Calculated properties

ordered InP0.5As0.5 (No. 115) / DFT (PBE) / average volume per atom: 28 Å³/atom
Ge2Mo (No. 62), biaxially strained by -3% in the (001) plane / DFT (PBEsol) / largest Mo–ligand distance in the first coordination shell: 2.907 Å / ε_⊥ (normal to the (001) plane): 1.760 %
N3RuTiZr (No. 156) / DFT (PBEsol) / average volume per atom: 10 Å³/atom
Br6GeZn, atomically thin sheet / DFT (LDA) / CBM depth below vacuum: 5.6 eV
LaReZn2 (P4/mmm) / DFT (PBEsol) / calculated E_gap: 0.0 eV
Ge2O6Sn (No. 5) / DFT (LDA) (remark: doubtful: it relaxed to a cell whose proportions differ from the given one's by over 8%; without LO-TO splitting) / maximum zone-center phonon frequency (no LO-TO splitting): 825 1/cm
MoSeTe, atomically thin sheet, uniaxial strain of +3% parallel to the shortest primitive vector, no Poisson relaxation / PET-OMAD-S (machine-learned potential) / lowest Γ-point phonon frequency excluding acoustic modes (imaginary reported as negative): 134.3 1/cm
CaO6Zn5 (No. 115) / rigid-ion Morse (force field) / second-order elastic constant C11: 196.1 GPa / second-order elastic constant C12: 79.24 GPa / second-order elastic constant C13: 127.9 GPa / second-order elastic constant C33: 152.7 GPa / second-order elastic constant C44: -40.11 GPa
ordered Hf0.5Zr0.5NbO4 (No. 6) / MACE-MPA-0 (machine-learned potential) / isotropic shear modulus μ (Hill approximation): 56.30 GPa / E_VRH: 150.1 GPa
B2C2La (No. 127) / PET-OMAD-S (machine-learned potential) / average volume per atom: 11 Å³/atom; vs measured: volume 11.55 Å³/atom (diffraction)
ordered MgSn0.75Si0.25P2 (No. 156) / PET-OMat-S (machine-learned potential) / formation enthalpy: -0.3 eV per atom
Co6Ge5SiZr (No. 187) / DFT (PBEsol) / formation enthalpy: -0.5 eV per atom